{"compound": "CdSc2SeTe3", "space_group": "P1", "method": "DFT (PBEsol)", "direction-averaged hole mass m_h (harmonic mean) [m₀]": 1.553, "shear modulus (VRH average) [GPa]": 6.79, "Hill Young's modulus E_H [GPa]": 18.30, "Poisson's ratio from the Hill-averaged bulk and shear moduli": 0.348, "polycrystalline longitudinal elastic wave velocity v_l [km s⁻¹]": 2.487}
{"compound": "magnesium telluride", "space_group": "F-43m", "system": "uniaxial strain ε = +2% along [110]", "method": "DFT (r2SCAN)", "remark": "without LO-TO splitting", "highest-frequency Γ mode without LO–TO splitting [cm⁻¹]": 238, "lab value": "unstrained MgTe (phase not stated): zone-centre TO phonon = 235 cm⁻¹ (300 K, Raman spectroscopy)"}
{"compound": "Ru2W3CN4", "space_group": "P3m1", "system": "on the lattice of Ti2W3CN4", "method": "AM05", "mean density of states in a window of roughly ±0.2 eV centred on E_F [states/eV per atom]": 0.497}
{"compound": "lanthanum niobate", "space_group": "I41/amd", "method": "DFT (r2SCAN)", "V/N [Å^3/atom]": 16.5, "lab value": "LaNbO4 (C2/c): volume = 13.95 Å³/atom (diffraction)"}
{"compound": "CdZn4Se4Te", "space_group": "R3m", "system": "at a pressure of 0.5 GPa", "method": "r2SCANh+SOC", "theoretical E_g (direct) [eV]": 0.485}
{"compound": "MgLa4Cu", "space_group": "P4/mmm", "method": "hybrid DFT (HSE06)", "remark": "doubtful", "mean density of states in a window of roughly ±0.2 eV centred on E_F [states/eV per atom]": 1.107}
{"compound": "PdAuCu", "space_group": "I4mm", "method": "SevenNet-l3i5 (machine-learned potential)", "remark": "without LO-TO splitting", "highest-frequency Γ mode without LO–TO splitting [cm⁻¹]": 186}
{"compound": "BaSrCu2S2F2", "space_group": "P4mm", "method": "DFT (PBEsol)", "shear modulus (VRH average) [GPa]": 34.84, "Hill Young's modulus E_H [GPa]": 90.11, "elastic constant C11 [GPa]": 132.4, "elastic constant C12 [GPa]": 34.75, "elastic constant C13 [GPa]": 54.15}
{"compound": "Ga2AlPSb2", "space_group": "Imm2", "method": "DFT (PBEsol)", "polycrystalline longitudinal elastic wave velocity v_l [km s⁻¹]": 4.784, "isotropic aggregate V_S [km s⁻¹]": 2.734, "θ_D^el [K]": 307.1}
{"compound": "methane", "space_group": "I-43m", "system": "at a pressure of 1 GPa", "method": "HSE06+D3", "remark": "doubtful: two programs disagree under rVV10", "V/N [Å^3/atom]": 8.0}
{"compound": "Ti2Ru3Al", "space_group": "P4/mmm", "method": "HISS", "remark": "without LO-TO splitting", "highest-frequency Γ mode without LO–TO splitting [cm⁻¹]": 391}
{"compound": "RbK2ReO4", "space_group": "I-4", "system": "+0.8% isotropic strain within the (001) plane", "method": "DFT (PBEsol)", "min. optical phonon freq. at Γ (imag. as negative) [cm⁻¹]": 77.42}
{"compound": "Ba3As2O8", "space_group": "R-3m", "method": "r2SCAN+D3(BJ)", "V/N [Å^3/atom]": 15.6, "lab value": "volume = 15.63 Å³/atom (diffraction)"}
{"compound": "Hg4ZnSe2Te3", "space_group": "R3m", "system": "-2% isotropic strain within the (11-20) plane", "method": "LC-ωPBE+SOC", "V/N [Å^3/atom]": 29.0}
{"compound": "Cd2HgS2Te", "space_group": "I-4m2", "method": "DFT (PBEsol)", "min. optical phonon freq. at Γ (imag. as negative) [cm⁻¹]": 32.96}
{"compound": "Ta2Nb2CN", "space_group": "P3m1", "system": "+2% isotropic strain within the (11-20) plane", "method": "AM05", "mean density of states in a window of roughly ±0.2 eV centred on E_F [states/eV per atom]": 0.383, "E_strained − E_unstrained [meV per atom]": 16.38, "average in-plane stress (σ_xx + σ_yy)/2 (tensile > 0) [GPa]": 9.686}
{"compound": "BiSbV2O8", "space_group": "P2", "system": "+3% biaxial strain in the (100) plane", "method": "DFT (PBEsol)", "E_strained − E_unstrained [meV per atom]": 4.357, "average in-plane stress (σ_xx + σ_yy)/2 (tensile > 0) [GPa]": 1.311}
{"compound": "MgTl2SiSe4", "space_group": "I-42m", "method": "DFT (PBEsol)", "average electron effective mass [m₀]": 0.28}
{"compound": "KSeO4", "space_group": "P-1", "method": "DFT-LDA", "V/N [Å^3/atom]": 15.7}
{"compound": "Na2TiTeO6", "space_group": "R3", "system": "-2.4% biaxial strain in the (0001) plane, other dimensions held", "method": "M05", "theoretical E_g (direct) [eV]": 5.752}
{"compound": "c-boron nitride", "system": "+2.25% shear deformation between [110] and [001]", "method": "non-SCC DFTB (tight binding)", "min. optical phonon freq. at Γ (imag. as negative) [cm⁻¹]": 820.9}
{"compound": "CeSnO4", "space_group": "P4/mmm", "system": "-3% isotropic strain within the (001) plane", "method": "rVV10+U+SOC", "theoretical E_g (direct) [eV]": 0.924}
{"compound": "ScZn2NiB", "space_group": "P4/mmm", "method": "hybrid DFT (HSE06)", "min. optical phonon freq. at Γ (imag. as negative) [cm⁻¹]": -133.6}
{"compound": "NaAg3SiSe4", "space_group": "P-43m", "method": "DFT (PBEsol)", "direction-averaged hole mass m_h (harmonic mean) [m₀]": 0.603}
{"compound": "C2GeSi5", "space_group": "P3m1", "method": "r2SCAN-L", "V/N [Å^3/atom]": 15.0}
{"compound": "Sr2AuAl", "space_group": "R3m", "method": "OFR2", "mean density of states in a window of roughly ±0.2 eV centred on E_F [states/eV per atom]": 0.858, "average v_F [10⁵ m/s]": 3.690}
{"compound": "MnSeF", "space_group": "P3m1", "system": "+1.5% shear deformation between [11-20] and [1-100]", "method": "rVV10", "remark": "without LO-TO splitting", "highest-frequency Γ mode without LO–TO splitting [cm⁻¹]": 295}
{"compound": "La3BiO6", "space_group": "R-3", "method": "SCAN+rVV10", "ΔE_f [eV atom⁻¹]": -3.15}
{"compound": "SrCuNiZn2", "space_group": "Cmcm", "method": "r2SCAN+rVV10", "V/N [Å^3/atom]": 17.7}
{"compound": "CoPtSi4", "space_group": "P4/mmm", "system": "at a pressure of 3 GPa", "method": "BLYP", "mean density of states in a window of roughly ±0.2 eV centred on E_F [states/eV per atom]": 0.238}
{"compound": "IrRu3", "space_group": "P63/mmc", "method": "SevenNet-l3i5 (machine-learned potential)", "V/N [Å^3/atom]": 14.1}
{"compound": "TiZr2Zn3", "space_group": "P4/mmm", "method": "DFT (PBEsol)", "V/N [Å^3/atom]": 16.8}